Calculated properties

Task: estimate the PBEsol result for PbSi3Ge4 in Pmm2.
Answer: formation enthalpy 0.1 eV per atom

Q: What does PBEsol give for ordered Zr0.5Ti0.5Cu in #99?
A: The formation enthalpy is -0.1 eV per atom.

Q: What does PBEsol give for Y5Pd2Bi in #140?
A: The formation enthalpy is -0.7 eV per atom.

Task: estimate the r2SCAN result for Zr3Sn3N8 in #44 (remark: doubtful: it includes the strain energy of another functional's geometry).
Answer: formation enthalpy -0.8 eV per atom

Task: estimate the SevenNet-l3i5 (machine-learned potential) result for Ti2PbSnO6 in #148.
Answer: formation enthalpy -2.1 eV per atom

Q: What does PBE+U give for RbFeSe2O8 in P321?
A: The formation enthalpy is -1.4 eV per atom.

Task: estimate the PBEsol result for B2 TiRu.
Answer: formation enthalpy -0.8 eV per atom
As measured, it has a formation enthalpy of -154 kJ/mol (by calorimetry).

Q: What does MACE-MPA-0 (machine-learned potential) give for Ti8Al2C3N3 in #164?
A: The formation enthalpy is -1.2 eV per atom.

Q: What does MACE-MPA-0 (machine-learned potential) give for RuNi2Cu in #65?
A: The formation enthalpy is 0.1 eV per atom.

Task: estimate the optB88-vdW result for 6H-SiC in #186 (initially P63mc, polymorph 2) (remark: doubtful: it includes the strain energy of another functional's geometry).
Answer: formation enthalpy -0.3 eV per atom
In the lab, it shows a formation enthalpy of -65.2 kJ/mol, or -0.338 eV/atom (6H, 298 K).

Task: estimate the PBE result for Hf4CN3 in #221.
Answer: formation enthalpy -1.6 eV per atom

Q: What does PET-OMat-S (machine-learned potential) give for Y6ScGaN8 in #12?
A: The formation enthalpy is -1.5 eV per atom.

Task: estimate the PBE result for TiFeSn3 in #64.
Answer: formation enthalpy 0.0 eV per atom

Task: estimate the RPBE result for SnZrO3 in #221 (initial space group: Pm-3m).
Answer: formation enthalpy -2.2 eV per atom

Q: What does PET-OMat-S (machine-learned potential) give for GaY2BN4 in #156?
A: The formation enthalpy is -0.6 eV per atom.

Task: estimate the PBE result for WP in #109 (remark: doubtful: it includes the strain energy of another functional's geometry).
Answer: formation enthalpy -0.4 eV per atom

Q: What does PBEsol give for Hf3Ti2WN6 in #6?
A: The formation enthalpy is -1.7 eV per atom.

Q: What does MACE-MPA-0 (machine-learned potential) give for AgAlAs2P2 in #5?
A: The formation enthalpy is 0.0 eV per atom.

Task: estimate the PBE result for Sn3STe2 in #139.
Answer: formation enthalpy -0.3 eV per atom

Q: What does PBE give for Dy2Co2Pt6As in Amm2?
A: The formation enthalpy is -0.7 eV per atom.

Task: estimate the PBEsol result for L12 ScAl3 in Pm-3m.
Answer: formation enthalpy -0.5 eV per atom
When it is measured, the formation enthalpy is -174 kJ/mol, or -0.451 eV/atom (L12 ordered cubic, 300 K).

Task: estimate the vdW-DF2 result for YTiO3 in #221 (remark: doubtful: it includes the strain energy of another functional's geometry).
Answer: formation enthalpy -3.3 eV per atom

Q: What does LDA give for SnGe2Te3 in #8?
A: The formation enthalpy is -0.1 eV per atom.

Task: estimate the PBE result for paraelectric hexagonal YMnO3 (remark: doubtful: it includes the strain energy of another functional's geometry).
Answer: formation enthalpy -2.7 eV per atom

Task: estimate the PET-OMAD-S (machine-learned potential) result for ordered InP0.75Sb0.25 in #160.
Answer: formation enthalpy -0.1 eV per atom

Task: estimate the PBEsol result for rocksalt LaSe in #225.
Answer: formation enthalpy -2.0 eV per atom
Experimentally, it has a formation enthalpy of -398.5 kJ/mol, or -2.065 eV/atom (298.15 K, derived from measured atomisation enthalpy, Knudsen effusion mass spectrometry).

Task: estimate the PBEsol result for PtNiSi in #216.
Answer: formation enthalpy -0.6 eV per atom

Task: estimate the PBE+U result for Sc2MnO4 in P4/ncc.
Answer: formation enthalpy -3.1 eV per atom

Q: What does PBE give for Pb3Hf2O7 in #139 (remark: doubtful: it includes the strain energy of another functional's geometry)?
A: The formation enthalpy is -2.3 eV per atom.

Q: What does r2SCAN+D3(BJ) give for Cu2CdSnO4 in #107?
A: The formation enthalpy is -0.9 eV per atom.

Q: What does PBEsol give for RhAgCu4 in #166?
A: The formation enthalpy is 0.6 eV per atom.

Q: What does PET-MAD-S 1.6 (machine-learned potential) give for CsTlIBr in P4/mmm?
A: The formation enthalpy is -1.4 eV per atom.